DFT results

- Ti2Cu3 (P4/nmm): DFT (PBE) largest atomic magnetic moment 0.31 Bohr magnetons, magnetization 0.00 T, modulus of the electron spin polarization P(E_F) 0.0 %, min(E_non-FM) − E_FM -3 meV per magnetic atom
- Gd2OsO7 (P-1): r2SCAN meta-GGA largest atomic magnetic moment 6.84 Bohr magnetons, magnetization 0.00 T, min(E_non-FM) − E_FM -2 meV per magnetic atom
- chromium selenide bromide (Pmmn): r2SCAN+rVV10 (remark: the magnetic order is undecided) largest atomic magnetic moment 2.91 Bohr magnetons, magnetization 0.49 T, min(E_non-FM) − E_FM 0.0 meV per magnetic atom
- Co2NiP (I-4): r2SCAN meta-GGA largest atomic magnetic moment 1.83 Bohr magnetons, magnetization 0.75 T, modulus of the electron spin polarization P(E_F) 27 %, min(E_non-FM) − E_FM 24 meV per magnetic atom
- CrVTeBr3 (C2/m): r2SCAN+U+rVV10 largest atomic magnetic moment 3.19 Bohr magnetons, magnetization 0.44 T, modulus of the electron spin polarization P(E_F) 100 %, min(E_non-FM) − E_FM 5 meV per magnetic atom
- Gd4Pt2Au7Ga7 (P-4m2): r2SCAN meta-GGA largest atomic magnetic moment 7.15 Bohr magnetons, magnetization 0.00 T, modulus of the electron spin polarization P(E_F) 0.0 %
- LuNi5 (P6/mmm): r2SCAN meta-GGA largest atomic magnetic moment 0.52 Bohr magnetons, magnetization 0.29 T, modulus of the electron spin polarization P(E_F) 52 %, min(E_non-FM) − E_FM 28 meV per magnetic atom
- CrV2O5 (C2/c): r2SCAN meta-GGA largest atomic magnetic moment 2.48 Bohr magnetons, modulus of the electron spin polarization P(E_F) 100 %
- nickel(II) carbonate (P6_322): r2SCAN+U largest atomic magnetic moment 1.74 Bohr magnetons, magnetization 0.50 T, min(E_non-FM) − E_FM 0.8 meV per magnetic atom; vs experiment: NiCO3 (R-3c): ordered moment = 1.9 μB (for Ni, at 4.5 K, by neutron diffraction, on a powder)
- iron iodate (R-3): r2SCAN+rVV10 largest atomic magnetic moment 3.93 Bohr magnetons, magnetization 0.00 T, min(E_non-FM) − E_FM -10.1 meV per magnetic atom; vs experiment: Fe(IO3)3 (P63): ordered moment = 4.08 μB (for Fe, 1.6 K, neutron powder diffraction)
- NaBiCu2O4 (P4/nmm): r2SCAN meta-GGA largest atomic magnetic moment 0.49 Bohr magnetons, magnetization 0.00 T, min(E_non-FM) − E_FM -48 meV per magnetic atom
- MnCr2S4 (P63mc): HSE06 hybrid DFT largest atomic magnetic moment 4.28 Bohr magnetons, magnetization 0.55 T, min(E_non-FM) − E_FM -44 meV per magnetic atom; vs experiment: MnCr2S4 (Fd-3m): ordered moment = 4.7 μB (powder, for Mn, 4.2 K, neutron diffraction); MnCr2S4 (spinel, Fd-3m): saturation moment per atom = 0.186 μB (low temperature, canted Mn sublattice)
- Lu2Ni9AlH (Amm2): r2SCAN meta-GGA largest atomic magnetic moment 0.45 Bohr magnetons, magnetization 0.13 T, modulus of the electron spin polarization P(E_F) 49 %, min(E_non-FM) − E_FM 14 meV per magnetic atom
- CrAs2O7 (P-1): r2SCAN+U largest atomic magnetic moment 1.72 Bohr magnetons, magnetization 0.17 T, min(E_non-FM) − E_FM 2 meV per magnetic atom
- Co2CrBr6 (Pnn2): r2SCAN+U+rVV10 largest atomic magnetic moment 3.55 Bohr magnetons, magnetization 0.00 T, min(E_non-FM) − E_FM -27 meV per magnetic atom
- CsPdMoF6 (Imma): r2SCAN+U largest atomic magnetic moment 1.69 Bohr magnetons, magnetization 0.07 T, min(E_non-FM) − E_FM -49 meV per magnetic atom
- BaFeCoGe2 (P4/nmm): r2SCAN meta-GGA largest atomic magnetic moment 2.68 Bohr magnetons, magnetization 0.00 T, modulus of the electron spin polarization P(E_F) 0.0 %, min(E_non-FM) − E_FM -35 meV per magnetic atom
- Yb2U3O2N3 (I4/mmm): r2SCAN meta-GGA largest atomic magnetic moment 1.57 Bohr magnetons, magnetization 0.00 T, modulus of the electron spin polarization P(E_F) 0.0 %, min(E_non-FM) − E_FM -6 meV per magnetic atom
- vanadium(II) fluoride (Pbcn): r2SCAN+U largest atomic magnetic moment 2.28 Bohr magnetons, magnetization 0.00 T, min(E_non-FM) − E_FM -8 meV per magnetic atom
- AgNiCl4 (P-1): r2SCAN+rVV10 largest atomic magnetic moment 1.60 Bohr magnetons, magnetization 0.00 T, min(E_non-FM) − E_FM -7 meV per magnetic atom
- tetragonal triiron boride (I-4): r2SCAN meta-GGA largest atomic magnetic moment 2.65 Bohr magnetons, magnetization 2.15 T, modulus of the electron spin polarization P(E_F) 33 %, min(E_non-FM) − E_FM 127 meV per magnetic atom; vs experiment: saturation magnetisation = 1.61 T (tetragonal, 298 K)
- Co4Pt (P6_3/mmc): r2SCAN meta-GGA largest atomic magnetic moment 2.03 Bohr magnetons, magnetization 1.52 T, modulus of the electron spin polarization P(E_F) 52 %, min(E_non-FM) − E_FM 43 meV per magnetic atom
- Nb2Ni3Al (R-3m): r2SCAN meta-GGA largest atomic magnetic moment 0.56 Bohr magnetons, magnetization 0.38 T, modulus of the electron spin polarization P(E_F) 28 %, min(E_non-FM) − E_FM 15 meV per magnetic atom
- HfFe2Si2 (I4/mmm): r2SCAN meta-GGA largest atomic magnetic moment 2.51 Bohr magnetons, magnetization 0.00 T, modulus of the electron spin polarization P(E_F) 0.0 %, min(E_non-FM) − E_FM -18 meV per magnetic atom
- K2CoH6 (I4/mmm): r2SCAN meta-GGA (remark: the magnetic order is undecided) largest atomic magnetic moment 0.87 Bohr magnetons, magnetization 0.00 T, min(E_non-FM) − E_FM 0.0 meV per magnetic atom
- Pb2TiTcO6 (Imma): r2SCAN meta-GGA largest atomic magnetic moment 1.18 Bohr magnetons, magnetization 0.17 T, modulus of the electron spin polarization P(E_F) 83 %, min(E_non-FM) − E_FM 40 meV per magnetic atom
- NaVAs (P4/nmm): r2SCAN meta-GGA largest atomic magnetic moment 1.55 Bohr magnetons, magnetization 0.00 T, modulus of the electron spin polarization P(E_F) 0.0 %, min(E_non-FM) − E_FM -138 meV per magnetic atom
- Cr2SbO6 (P4_2/mnm): DFT (PBE) largest atomic magnetic moment 2.04 Bohr magnetons, magnetization 0.61 T, modulus of the electron spin polarization P(E_F) 100 %, min(E_non-FM) − E_FM 9 meV per magnetic atom
- CoPtO3 (R3c): r2SCAN+U largest atomic magnetic moment 2.55 Bohr magnetons, magnetization 0.00 T, min(E_non-FM) − E_FM -23.5 meV per magnetic atom
- Fe4F13 (C2/m): r2SCAN+U largest atomic magnetic moment 4.10 Bohr magnetons, magnetization 0.05 T, min(E_non-FM) − E_FM -102 meV per magnetic atom
- Y3Ni2 (C2/m): r2SCAN meta-GGA largest atomic magnetic moment 0.07 Bohr magnetons, magnetization 0.04 T, modulus of the electron spin polarization P(E_F) 19 %, min(E_non-FM) − E_FM 12 meV per magnetic atom
- orthorhombic calcium ferrate(IV): r2SCAN meta-GGA (remark: the magnetic order is undecided) largest atomic magnetic moment 3.34 Bohr magnetons, magnetization 0.86 T, modulus of the electron spin polarization P(E_F) 3 %, min(E_non-FM) − E_FM 1 meV per magnetic atom; vs experiment: ordered moment = 3.5 μB (for Fe, the larger of two Fe moments, in a spiral model, at 15 K, by neutron diffraction, on a powder)